Computed values

* Ni2B (211) surface (No. 140): r2SCAN r2SCAN molecular adsorption energy of H2S -0.92 eV
* Ca4In2O (No. 141): r2SCAN+rVV10 V/N 23.5 A^3/atom
* monoclinic NiWO4: r2SCAN V/N 10.6 A^3/atom; vs experiment: volume 10.65 Å³/atom (diffraction)
* Zr4PS5 (No. 22): r2SCAN area-averaged γ of the equilibrium crystal shape (ECS) 0.60 J/m², area fraction of the dominant facet family in the Wulff shape 58.5 %, flatness of the equilibrium crystal habit 1.05, elongation of the Wulff shape 1.14, sphericity of the Wulff shape 0.84, formation energy of a 5 nm nanoparticle -1.621 eV atom⁻¹
* Nb2MoB2 (No. 127): PBEsol modulus of rigidity (G) 197 GPa, Young's modulus (Y) 480 GPa
* PdAuIn2 (No. 164): r2SCAN+rVV10 crystallographic density D_x 10.58 g cm⁻³, formation energy ΔE_cp relative to the most competing phases 29 meV per atom, cohesive energy per atom 3.78 eV atom⁻¹, electronic density of states at the Fermi level N(E_F) 0.39 per eV per atom
* Ba3InCrO6 (No. 167), temperature: 1600: PET-OMat, by classical dynamics at 300 K coefficient of linear thermal expansion (CLTE) at 300 K from MD simulations using a universal machine-learning potential 15.8 10⁻⁶/K
* delafossite SmCuO2: r2SCAN V/N 16.5 A^3/atom; vs experiment: volume 16.51 Å³/atom (diffraction)
* La3YO6 (No. 148): r2SCAN elongation of the Wulff shape 1, flatness of the equilibrium crystal habit 1.04, area fraction of the dominant facet family in the Wulff shape 40 %, area-averaged γ of the equilibrium crystal shape (ECS) 1.01 J/m², formation energy of a 5 nm nanoparticle -3.583 eV atom⁻¹, sphericity of the Wulff shape 0.93
* MgNiGe2O6 (No. 146): r2SCAN+U modulus of rigidity (G) 107 GPa, Young's modulus (Y) 273 GPa
* NbCd8GaSn4Ge2P16 (I-4), no spin: r2SCANh formation energy from the elements -0.20 eV atom⁻¹
* InTe5 (201) surface (No. 8): r2SCAN+rVV10 (remark: perhaps lowered by a distortion) specific surface energy 0.32 J/m²
* Ta4GaSi (P4/mcc): r2SCAN modulus of rigidity (G) 128 GPa, Young's modulus (Y) 320 GPa
* HfZr2N (Cmc21): r2SCAN magnetization M 0.00 μB per atom
* LiMgPdSb (F-43m): r2SCAN V/N 17.7 A^3/atom
* GdThBi2 (No. 166): r2SCAN modulus of rigidity (G) 34 GPa, Young's modulus (Y) 86 GPa
* Y4CoGa3 (No. 25): r2SCAN modulus of rigidity (G) 35 GPa, Young's modulus (Y) 90 GPa
* double perovskite Ca3TeO6: r2SCAN+U, scaled to measurement photoluminescence (PL) emission energy of divalent manganese from r2SCAN with a Hubbard U correction 2.16 eV
* CuNbO3 (No. 12): r2SCAN+U flatness of the equilibrium crystal habit 1.08, area fraction of the dominant facet family in the Wulff shape 45 %, formation energy of a 5 nm nanoparticle -2.172 eV atom⁻¹, sphericity of the Wulff shape 0.88
* KMg4Al9Si9O36 (No. 1): r2SCAN V/N 13.2 A^3/atom
* TiP-type HfAs: r2SCAN crystallographic density D_x 10.65 g cm⁻³, formation energy ΔE_cp relative to the most competing phases -192 meV per atom, cohesive energy per atom 5.77 eV atom⁻¹, electronic density of states at the Fermi level N(E_F) 0.29 per eV per atom
* NaY18Cu5Si6S42 (No. 146): r2SCANh magnetization M 0.00 μB per atom
* CoOs (Pmma), (100) surface: r2SCAN vacuum work function 5.26 eV
* GaSb (110) surface: r2SCAN (remark: on (110), C next to Ga, O to Ga and Sb) energy barrier for dissociating gaseous CO2 on the surface (r²SCAN) 1.75 eV, r2SCAN dissociative adsorption energy of CO2 (adjacent fragments) 0.97 eV